Computed values

antimonselite (diantimony triselenide), -3% biaxial strain in the (010) plane | rVV10 | atomic volume: 27.7 Å3/atom [measured: unstrained Sb2Se3 (Pnma): volume = 26.92 Å³/atom (diffraction)]
CdAg2SiSeTe3 [Cm], -3.6% biaxial strain in the (100) plane | DFT-LDA | atomic volume: 27.4 Å3/atom
Mg2ZrIn [C2/m] | r2SCAN meta-GGA | atomic volume: 21.4 Å3/atom
palladium nickel indium antimonide PdNi2InSb [P3m1], at 7.5 GPa | AM05 | atomic volume: 15.3 Å3/atom
gadolinium scandium carbide Gd3ScC [Pm-3m] | MACE-MPA-0 (machine-learned potential) | atomic volume: 25.4 Å3/atom
Zn3Cd2SSe4 [R3m], -4.5% biaxial strain in the (11-20) plane | PET-OMat-S+D3(BJ) (machine-learned potential) | atomic volume: 23.2 Å3/atom
Zn4CdSe4Te [Imm2], at 1.5 GPa | r2SCAN meta-GGA | atomic volume: 24.4 Å3/atom
wurtzite CdSe [P63mc], at 6 GPa | r2SCAN meta-GGA | atomic volume: 26.4 Å3/atom [measured: CdSe (P63mc) at ambient pressure: volume = 28.05 Å³/atom (diffraction)]
Hg3As2I2 [C2/m], at 2 GPa | r²SCAN+D3(BJ)+SOC | atomic volume: 28.9 Å3/atom
mercury cadmium zinc telluride HgCd2Zn3Te6 [P3m1] | HSE06 hybrid DFT | atomic volume: 32.1 Å3/atom
ordered Zr0.75Hf0.25Si [Pm] | MACE-MPA-0 (machine-learned potential) | atomic volume: 17.5 Å3/atom
zinc-blende cobalt mononitride, -1.5% uniaxial strain along [110] | DFT-LDA | atomic volume: 9.0 Å3/atom
columbium [Fddd], +1.5% biaxial strain in the (010) plane | DFT-LDA | atomic volume: 17.6 Å3/atom [measured: unstrained Nb (Im-3m): volume = 18.07 Å³/atom (diffraction)]
zinc hafnium fluoride ZnHfF6 [Fm-3m] | r2SCAN meta-GGA | atomic volume: 16.1 Å3/atom
yttrium manganese gallium carbide YMn2Ga2C [P4/mmm], -1% uniaxial strain along [100] | DFT (PBEsol) | atomic volume: 13.5 Å3/atom
LuAl2Si2 [P-3m1], -0.8% biaxial strain in the (0001) plane | PET-OMat-S (machine-learned potential) | atomic volume: 19.3 Å3/atom